{"formula": "LaYTl2Te2S2", "sg": "#10", "xc": "DFT (r2SCAN)", "volume [Å³ per atom]": 33.0}
{"formula": "potassium hexafluoroarsenate(V)", "sg": "#148", "lab value": "KAsF6 (R-3m): volume = 14.11 Å³/atom (diffraction)", "xc": "WC", "volume [Å³ per atom]": 14.9}
{"formula": "ordered BeHg0.5Zn0.5Se2", "sg": "#8", "xc": "r2SCAN+SOC", "calculated band gap [eV]": 1.48}
{"formula": "YTeH", "sg": "P-6m2", "case": "-2.4% uniaxial strain along [0001]", "xc": "hybrid DFT (HSE06)", "calculated band gap [eV]": 1.96}
{"formula": "ScAgGa", "sg": "#187", "case": "+1.5% [1-100] uniaxial strain", "xc": "rSCAN", "density of states within about 0.2 eV of the Fermi level [states/eV per atom]": 0.691, "mean Fermi velocity [10⁵ m/s]": 4.364, "energy relative to the unstrained cell [meV/atom]": 2.085, "uniaxial stress, positive in tension [GPa]": 2.410}
{"formula": "Sr4CdPbP2As2", "sg": "Pm", "xc": "DFT (PBEsol)", "volume [Å³ per atom]": 28.9}
{"formula": "ordered Mg0.5Hg0.5S", "sg": "#31", "xc": "HISS", "volume [Å³ per atom]": 22.4}
{"formula": "ordered Bi2Te2Se0.5S0.5", "sg": "#10", "xc": "HSE06+D3(BJ)", "formation energy [eV per atom]": -0.34}
{"formula": "Ba2TiFeO6", "sg": "#225", "xc": "hybrid DFT (HSE06)", "formation energy [eV per atom]": -2.55}
{"formula": "KAsTe2", "sg": "#160", "xc": "PET-MAD-S 1.6+D3(BJ) (machine-learned potential)", "formation energy [eV per atom]": -0.51}
{"formula": "Sc2FeAuC", "sg": "P4/mmm", "case": "at 4 GPa", "xc": "hybrid DFT (HSE06)", "density of states within about 0.2 eV of the Fermi level [states/eV per atom]": 0.441}
{"formula": "ordered GaP0.25As0.75", "sg": "#156", "xc": "DFT (r2SCAN)", "formation energy [eV per atom]": -0.46}
{"formula": "TaTe4", "sg": "P4/mcc", "case": "+0.8% uniaxial strain along [001]", "xc": "PET-OMAD-S (machine-learned potential)", "remark": "without LO-TO splitting", "highest zone-center phonon [cm⁻¹]": 184}
{"formula": "ordered In0.75Al0.25As0.5Sb0.5", "sg": "#25", "xc": "GW (G₀W₀@r2SCAN)", "calculated band gap [eV]": 0.52}
{"formula": "Cd5Hg3S8", "sg": "P3m1", "xc": "DFT (r2SCAN)", "lowest optical phonon at the zone centre (negative if imaginary) [cm⁻¹]": 15.82}
{"formula": "Sn5Ge2Si3", "sg": "R3m", "xc": "DFT (r2SCAN)", "remark": "without LO-TO splitting", "highest zone-center phonon [cm⁻¹]": 359}
{"formula": "Ba2TiSnO6", "sg": "Fm-3m", "xc": "DFT (r2SCAN)", "remark": "without LO-TO splitting", "highest zone-center phonon [cm⁻¹]": 756}
{"formula": "Na2CdSiSeTe3", "sg": "#8", "xc": "DFT (r2SCAN)", "electron effective mass [electron masses]": 0.19}
{"formula": "TiMoCu", "sg": "#129", "case": "+0.75% (100) biaxial strain", "xc": "AM05", "density of states within about 0.2 eV of the Fermi level [states/eV per atom]": 0.545}
{"formula": "calcium diantimonide", "sg": "#63", "xc": "DFT-LDA", "formation energy [eV per atom]": -0.70}
{"formula": "ordered Zr1.5Ti0.5PSe2", "sg": "#6", "xc": "rVV10", "remark": "without LO-TO splitting", "highest zone-center phonon [cm⁻¹]": 360}
{"formula": "VF3", "sg": "Pm-3m", "lab value": "VF3 (R-3c): volume = 12.95 Å³/atom (diffraction)", "xc": "vdW-DF-cx", "volume [Å³ per atom]": 14.2}
{"formula": "SrCaO2", "sg": "I41/amd", "case": "+3% uniaxial strain along [110], other dimensions held", "xc": "r2SCAN+D3(BJ)-ATM", "lowest optical phonon at the zone centre (negative if imaginary) [cm⁻¹]": 136.3, "mean electronic relative permittivity": 3.519, "long-wavelength refractive index (mean over directions)": 1.876}
{"formula": "Be4Se3O", "sg": "Amm2", "xc": "r2SCAN-L", "electron effective mass [electron masses]": 0.41}
{"formula": "Pd3TeSe5", "sg": "#156", "case": "in the Pt3TeSe5 lattice", "xc": "r2SCAN+D3(BJ)", "lowest optical phonon at the zone centre (negative if imaginary) [cm⁻¹]": 23.23}
{"formula": "TiNbN", "sg": "P4/nmm", "xc": "hybrid DFT (HSE06)", "elastic constant C33 [GPa]": 399.1, "elastic constant C44 [GPa]": 89.25, "Poisson's ratio (Hill average)": 0.314, "longitudinal speed of sound in a polycrystal [km/s]": 7.441, "transverse speed of sound in a polycrystal [km/s]": 3.874, "elastic Debye temperature [K]": 554.9}
{"formula": "Na2MgZrSe4", "sg": "P2/m", "case": "-0.5% biaxial strain in the (010) plane", "xc": "DFT (r2SCAN)", "lowest optical phonon at the zone centre (negative if imaginary) [cm⁻¹]": 60.59}
{"formula": "BaGeTeO6", "sg": "P-6c2", "xc": "DD-r2SCANH", "calculated smallest direct gap [eV]": 6.869}
{"formula": "Ag3In2Ge", "sg": "#191", "xc": "MACE-MPA-0 (machine-learned potential)", "volume [Å³ per atom]": 23.0}
{"formula": "Ge2S3", "sg": "#148", "xc": "rVV10", "lowest optical phonon at the zone centre (negative if imaginary) [cm⁻¹]": 72.27}
{"formula": "ordered ZnS0.25Se0.25Te0.5", "sg": "#160", "xc": "Stillinger-Weber (force field)", "remark": "without LO-TO splitting", "highest zone-center phonon [cm⁻¹]": 414}
{"formula": "Ti4GaC2S", "sg": "#187", "xc": "TM", "density of states within about 0.2 eV of the Fermi level [states/eV per atom]": 0.288}